* Au3NbTe4 (P-42m): DFT-r2SCAN formation energy from the elements -0.1 eV per atom
* α-tetrathiafulvalene (C6H4S4) (P21/c): rVV10 atomic volume 14 Å³/atom [measured: volume 13.85 Å³/atom (98 K, diffraction)]
* Cd3Zn3TeS3Se2 (Cm): DFT-PBEsol formation energy from the elements -0.6 eV per atom
* magnesium titanium tantalum oxide MgTi2TaO6 (R3), -1.6% (0001) biaxial strain: DFT-PBEsol (remark: doubtful: the average over energy may be far from the value at the Fermi level itself, and can even change the other way) density of electronic states g(E) within roughly 0.2 eV on either side of the Fermi level 0.445 states/eV per atom
* Zr-Ru-Cu-Al compound ZrRuCuAl (F-43m): DFT-PBEsol bulk modulus K 170 GPa
* Cd6S5Te (C2): DFT-r2SCAN formation energy from the elements -0.8 eV per atom
* Cu3SbS4 (Amm2), Ima2 ordered phase: DFT-HSE06 (remark: doubtful: a label or description may not fit the structure that was computed) calculated electronic band gap 0.0 eV [measured: Cu3SbS4 (famatinite, I-42m): band gap 0.74 eV (298 K)]
* GaAl3P2Sb2 (Amm2), -2% uniaxial deformation along [001]: optB88-vdW calculated electronic band gap 0.6 eV